1. Al5Be10Au16Cu4Ir10 (I4/m, tetragonal): DFT (r2SCAN) net spin moment 0.0 μ_B/atom
2. Al2Ti8SbN4 (Pmm2, orthorhombic), non-spin-polarized: DFT (r2SCAN) formation enthalpy -1.2 eV per atom
3. GeWSiN4 (R3m), C on N's site: a hydrogen-like model (on r2SCAN+rVV10's band mass) (remark: a hydrogen-like estimate) dopant acceptor ionisation energy from the valence-band edge 0.23 eV, deepest defect level measured from the nearest band edge 0.23 eV
4. intermetallic NaSc5Ir4Ag2 (I4/mmm, tetragonal): DFT (r2SCAN) elongation of the equilibrium crystal habit 1, equilibrium morphology flatness 5.87, fraction of the Wulff shape covered by the predominant {hkl} family 75 %, Wulff-averaged surface energy 0.55 J m-2, nanoparticle formation energy (size 5 nm) -0.661 eV per atom, Wulff shape sphericity Ψ 0.57
5. LiNiPO4 (Cmcm): r2SCAN+U+rVV10 compression modulus 139 GPa; vs expt.: LiNiPO4 (Pnma): bulk modulus = 94 GPa (powder, synchrotron XRD in a diamond anvil cell to 39.7 GPa)
6. CaNaHO (Pm, monoclinic): r2SCAN+rVV10 formation enthalpy -1.8 eV per atom
7. calcium gold oxide (Ca2Au2O7) (Imma, orthorhombic): DFT (r2SCAN) compression modulus 150 GPa
8. Al3Be2As3Te2 (Imm2, orthorhombic): DFT (r2SCAN) formation enthalpy -0.5 eV per atom